* tetragonal Ni1 O4 Os1 (space group I41md): r²SCAN+U net magnetic moment 0.01 μB per atom
* rhombohedral As1 Mn1 Na1 O4 (space group R-3): r²SCAN+U net magnetic moment 0.00 μB per atom
* hexagonal Cs1 K1 Na1 Sb1 (space group P-6m2): DFT-PBE net magnetic moment 0.00 μB per atom
* tetragonal P1 Te1 U1 (space group I4/mmm): r²SCAN+rVV10 net magnetic moment 0.00 μB per atom [measured: saturation moment per atom 0.4567 μB (5 K, spontaneous moment from easy-axis magnetisation)]
* TaMoN (space group P4/nmm): DFT-PBE net magnetic moment 0.00 μB per atom
* Fe3Se4Br (space group Pmn21): r²SCAN+rVV10 net magnetic moment 1.12 μB per atom
* EuNbO4 (space group C2/c): DFT-r2SCAN (remark: the magnetic order is undecided) net magnetic moment 1.00 μB per atom
* rhombohedral C8 Nb9 S2 (space group R-3m): DFT-PBE net magnetic moment 0.00 μB per atom
* cubic Au1 Cu3 Zn4 (space group Im-3m): DFT-r2SCAN net magnetic moment 0.00 μB per atom
* RhSb2 (space group P21/c): DFT-r2SCAN net magnetic moment 0.00 μB per atom
* NbI2Cl2 (space group Immm): rev-vdW-DF2 net magnetic moment 0.00 μB per atom
* tetragonal Mo1 Os6 Si3 (space group P4mm): DFT-r2SCAN net magnetic moment 0.00 μB per atom
* cubic Pb3 Se4 Tl1 (space group Pm-3m): DFT-r2SCAN net magnetic moment 0.00 μB per atom
* orthorhombic As2 Ga1 K2 Na1 (space group Ibam): DFT-r2SCAN net magnetic moment 0.00 μB per atom
* Li5Ni3O8 (space group R-3m): r²SCANh net magnetic moment 0.06 μB per atom
* triclinic B1 Ba5 Fe11 O23 (space group P1): DFT-r2SCAN net magnetic moment 0.12 μB per atom
* hexagonal Cd1 F6 Lu1 Rb1 (space group P-6): DFT-r2SCAN net magnetic moment 0.00 μB per atom
* U2TaC3 (space group P63/mmc): DFT-r2SCAN net magnetic moment 0.00 μB per atom
* rhombohedral Be16 C3 N7 (space group R-3m): DFT-r2SCAN net magnetic moment 0.00 μB per atom
* tetragonal As1 Ba1 Bi1 Cd1 (space group I4/mmm): DFT-r2SCAN net magnetic moment 0.00 μB per atom
* rhombohedral Al3 Co1 Mn6 (space group R-3m): DFT-r2SCAN net magnetic moment 0.57 μB per atom